CdI2-type hafnium diselenide by PBE+D3(BJ) → lowest q = 0 optical phonon frequency ν_opt (minus sign if imaginary) 100.9 1/cm
hexagonal PbSe (lead selenide) [P63/mmc] by LAK (remark: doubtful: it includes the strain energy of another functional's geometry) → total-energy difference E − E_Cmcm 6.15 meV atom⁻¹
CaPbZr2O6 [P4/mmm] by GGA-PBEsol (remark: doubtful) → me* 0.69 m0
Ni4SiGeO8 [F-43m] by CHGNet 0.3.0 (machine-learned potential) → volume 10.0 Å³/atom
orthorhombic germanium monosulfide by optB88-vdW → me* 0.32 m0
hexagonal MgZnGeSb2 [P-6m2] by TPSS → theoretical Eg 0.00 eV
PbSi2N4 [P21/m] by PET-OMAD-S (machine-learned potential) (remark: without LO-TO splitting) → highest Γ-point phonon frequency 995 1/cm
monoclinic ZrO2 (zirconia) [C2/m] by DFT-LDA → volume 14.4 Å³/atom; vs experiment: ZrO2 (P21/c): volume = 11.70 Å³/atom (diffraction)
Ga4PAs3 [P3m1], at 4.5 GPa by GGA-PBE → me* 0.14 m0; vs experiment: GaP0.25As0.75 (alloy, F-43m): electron mass = 0.15 m_e (5.7e+18 carriers per cm³, 300 K, n-type, reflectivity and Faraday rotation)
rhombohedral In (indium) [R-3m] by PBE+rVV10L (remark: doubtful: it relaxed to a cell whose proportions differ from the given one's by over 8%) → volume 26.9 Å³/atom; vs experiment: In (I4/mmm): volume = 26.14 Å³/atom (diffraction)
monoclinic ordered Hf0.8Zr0.2S2 [C2/m] by GGA-PBEsol → ⟨d⟩ from the S site to its 4 NNs 2.673 angstrom
AgBi3 [Pm-3m] by DFT-LDA → electronic density of states near the Fermi level (within about 0.2 eV) 0.761 states/eV per atom
NbMo2 [P-3m1], +3.6% biaxial strain in the (0001) plane by GGA-PBEsol (remark: without LO-TO splitting) → highest Γ-point phonon frequency 216 1/cm
hexagonal B2NP [P-6m2], constrained to the B2NAs lattice by r²SCAN+rVV10 → theoretical Eg 0.15 eV
Pt4GeSi3 [Pm] by AM05 → electronic density of states near the Fermi level (within about 0.2 eV) 0.245 states/eV per atom
Co3Pt [Pm-3m], at 20 GPa by r²SCAN → lowest q = 0 optical phonon frequency ν_opt (minus sign if imaginary) 128.3 1/cm
hexagonal V3Mn3Sn2 [P-6m2], (0001) plane strained biaxially by +0.8% by PET-OMat-S (machine-learned potential) → volume 14.7 Å³/atom
GeBi3SbTe7 [P3m1], -0.75% biaxial strain in the (0001) plane by HSE06@PBE → theoretical Eg 0.62 eV
cubic NiV2 [Fm-3m] by GGA-PBE → electronic density of states near the Fermi level (within about 0.2 eV) 1.926 states/eV per atom, second-order elastic constant C11 183.6 GPa, second-order elastic constant C12 145.2 GPa, second-order elastic constant C44 -6.27 GPa
tetragonal NaSbO2 (sodium antimonite) [P4mm], (110) plane strained biaxially by -2% by GGA-PBEsol → elastic strain energy 5.425 meV atom⁻¹
rocksalt rubidium bromide by r²SCAN → melting temperature Tm 863.0 K; vs experiment: melting point = 682 °C (cubic)
rhombohedral CoPt2NiSi2 [R3m] by WC → electronic density of states near the Fermi level (within about 0.2 eV) 0.673 states/eV per atom
PrFe4Bi12 [Immm] by GGA-PBE → E_form 0.07 eV per atom
tetragonal Sr2BiVO6 [I4/m] by HSEsol → theoretical Eg 1.77 eV